Simulation summary

At the PBEsol level, bismuth oxyselenide (I4/mmm) shows a volume of 18.2 Å³ per atom. As measured, it has a volume of 18.49 Å³/atom (diffraction). At the PET-OMat-S (machine-learned potential) level, Sc7AlN8 (Cmmm) shows an E$_{form}$ of -1.84 eV/atom. According to r2SCAN, Li$_2$HgGeS$_2$Se$_2$ (C2) has an avg. NN distance at the Li site (4 neighbors) of 2.467 angstrom. According to MACE-MPA-0+D3(BJ) (machine-learned potential), R-12 (Fdd2) (under 6 GPa) (remark: doubtful: it relaxed to a cell whose proportions differ from the given one's by over 8%) has a lowest zone-center optical phonon frequency (negative if imaginary) of 32.79 cm^-1. According to EAM (force field), ZrPt$_2$Cu (I4/mmm) (remark: doubtful: it relaxed to a cell whose proportions differ from the given one's by over 8%) has a lowest zone-center optical phonon frequency (negative if imaginary) of 95.11 cm^-1. According to HSE06, PbGe$_9$Si$_2$ (P3m1) (remark: doubtful: it includes the strain energy of another functional's geometry) has an E$_{form}$ of 0.12 eV/atom. At the BEEF-vdW level, LuMn$_2$O$_6$ (P$\bar{3}$1m) shows a magnetic moment of 0.56 μB per atom. According to AM05, Li$_9$NS$_3$ (Pm$\bar{3}$m) has a volume of 12.7 Å³ per atom. According to r2SCAN, NaZnIrH$_6$ (F$\bar{4}$3m) has a hole effective mass (harmonic mean over directions) of 0.779 m0. At the r2SCAN level, YHfB$_4$ (P6/mmm) shows a volume of 10.9 Å³ per atom. According to PET-OMat-S (machine-learned potential), Ti$_2$Ni$_2$Cu$_2$InAl (P$\bar{4}$m2) has an elastic tensor component C$_{44}$ of 83.31 GPa, a Poisson's ratio (Voigt–Reuss–Hill average) of 0.325, a longitudinal wave speed c$_L$ in a polycrystal of 5.425 km s⁻¹, a S-wave velocity of the polycrystalline material of 2.762 km s⁻¹ and an elastic Debye temperature θ$_D$ of 383.1 K. According to MACE-MPA-0 (machine-learned potential), Ga$_2$PBi (I$\bar{4}$2d) has a lowest zone-center optical phonon frequency (negative if imaginary) of 54.45 cm^-1. According to r2SCAN, La$_2$IrAg (P2$_1$/m) has a unit-cell edge length a of 6.166 angstrom, a b-axis lattice constant of 4.482 angstrom, a c-axis lattice parameter of 8.371 angstrom, a density ρ of 8.918 g/cc, an average nearest-neighbour interatomic distance of 2.904 angstrom and a cell angle beta (conventional cell) of 111.5 degrees. At the MACE-MPA-0 (machine-learned potential) level, YCuGa$_5$ (P4/mmm) shows a lowest zone-center optical phonon frequency (negative if imaginary) of 55.07 cm^-1. According to rev-vdW-DF2, NbS (P-6m2) (+1% biaxial strain in the (10-10) plane) has a lowest zone-center optical phonon frequency (negative if imaginary) of 343.1 cm^-1. According to PET-OMAD-S (machine-learned potential), Cs$_2$SnSb$_2$ (Ibam) has a B$_0$ of 13 GPa. According to r2SCAN, Ti$_2$Pt$_2$AlSb (I$\bar{4}$2d) (remark: without LO-TO splitting) has an ω$_{max}$(Γ) of 341 cm^-1. At the r2SCAN level, TiCu$_3$In$_4$ (P4/mmm) shows a DOS near E$_F$ (about ±0.2 eV) of 0.497 states/eV per atom. At the HSE06 level, Mg$_2$Pb$_3$S$_3$Se$_2$ (R$\bar{3}$m) (biaxially strained by -1% in the (10$\bar{1}$0) plane) shows a volume of 23.8 Å³ per atom. At the HISS level, YCoSi (P4/nmm) (remark: doubtful: it relaxed to a cell whose proportions differ from the given one's by over 8%) shows a lowest zone-center optical phonon frequency (negative if imaginary) of 140.0 cm^-1. According to HISS, TaW$_3$ (Immm) (biaxially strained by -1% in the (001) plane) has a DOS near E$_F$ (about ±0.2 eV) of 0.293 states/eV per atom, a mean Fermi velocity ⟨v$_F$⟩ of 8.257 10⁵ m/s, an elastic strain energy of 5.285 meV atom⁻¹ and an average of the two in-plane principal stresses (tension taken as positive) of -5.098 GPa. According to HSE06+D3(BJ), Pt$_3$SSe$_2$Te$_3$ (P3m1) (under uniaxial strain of +2% in the [1$\bar{1}$00] direction) has a volume of 20.7 Å³ per atom. At the r2SCAN+rVV10 level, TaNiGe (P6$_3$mc) shows an E$_{form}$ of -0.37 eV/atom. According to GFN1-xTB (tight binding), B4P2AsSb (R3m) has an elastic tensor component C$_{13}$ of 59.09 GPa, an elastic tensor component C$_{33}$ of 336.6 GPa, an elastic tensor component C$_{44}$ of 99.77 GPa, a Poisson's ratio (Voigt–Reuss–Hill average) of 0.196, a Vickers hardness H$_V$ from an empirical formula of 17.36 GPa and a longitudinal wave speed c$_L$ in a polycrystal of 8.051 km s⁻¹.